First-principles data

DD-PBE0 run on rock salt strontium sulfide (Fm-3m) finished: calculated band gap = 3.9 eV [measured: band gap = 4.1 eV (298 K)]
HSE06 run on ordered BaS0.25Se0.75 (P4/mmm) finished: calculated band gap = 2.8 eV
evGW@r2SCAN run on InGaAl2N4 (C2/m), P = 5 GPa finished: calculated band gap = 3.8 eV
HSE06 run on Ge2Te3 (R-3m) finished: calculated band gap = 0.0 eV
DD-r2SCANH run on Al2GaAs3 (R3) finished: calculated band gap = 2.0 eV
PBEsol run on VRuP (F-43m), on the lattice of VRuAs (remark: doubtful: the gap is so narrow that the bands may be crossed or inverted) finished: calculated band gap = 0.1 eV
DD-PBE0 run on ordered Sn0.25Ge0.75S2 (P1) finished: calculated band gap = 3.2 eV
HSE06 run on rhombohedral boron nitride, +2% [11-20] uniaxial strain, lateral dimensions fixed finished: calculated band gap = 5.3 eV [measured: unstrained BN (3-layer polytype, R3m): optical gap = 5.95 eV (8 K, micro-photoluminescence)]
sX-LDA run on Be3Hg2ZnS6 (P3m1), (0001) plane strained biaxially by -3.6%, remaining dimensions unchanged finished: calculated band gap = 0.6 eV
DD-r2SCANH run on defect chalcopyrite CdIn2Te4 (I-4) finished: calculated band gap = 1.9 eV [measured: band gap = 1.15 eV (indirect)]
HSE12s run on Sr2SnPbSi (Pm), (010) biaxial strain, ε = +2.4% finished: calculated band gap = 0.0 eV
HSE06 run on L10 VPt, +1% strain applied along the [001] axis finished: calculated band gap = 0.0 eV
r2SCANh run on ordered ZnS0.5Se0.5 (Pmn21) finished: calculated band gap = 2.8 eV
HISS run on copper indium oxide (R-3m), using the CuTlO2 cell parameters finished: calculated band gap = 2.3 eV
HSE06 run on BaAg2GeSSe3 (P1), -2% strain applied along the [100] axis finished: calculated band gap = 1.2 eV
LDA run on ordered In0.4Al0.6P (I-4m2) finished: calculated band gap = 1.2 eV
HSE06 run on AgInGeSe4 (I-4), +1.5% strain applied along the [001] axis finished: calculated band gap = 1.9 eV [measured: unstrained AgInGeSe4 (tetragonal): band gap = 1.58 eV]
DSH run on NaRhSSe (R3m) finished: calculated band gap = 1.9 eV
r2SCAN-L run on TaRh2Cu (Fm-3m) finished: calculated band gap = 0.0 eV
B3PW91 run on Sc2TlO4F (C2/m) finished: calculated band gap = 3.3 eV
sX-LDA run on Cs2PdH2 (I4/mmm) finished: calculated band gap = 1.8 eV
r²SCAN run on HfTi2V6Mn3 (Immm), (001) biaxial strain, ε = -3.6% finished: calculated band gap = 0.0 eV
r²SCAN run on tungsten trioxide (P-421m) (remark: doubtful: two programs disagree under PBEsol) finished: calculated band gap = 1.7 eV [measured: WO3 (P21/c): band gap = 2.7 eV (n-type)]
AM05 run on Rb2SrOsO6 (Fm-3m), using the K2SrOsO6 cell parameters finished: calculated band gap = 1.1 eV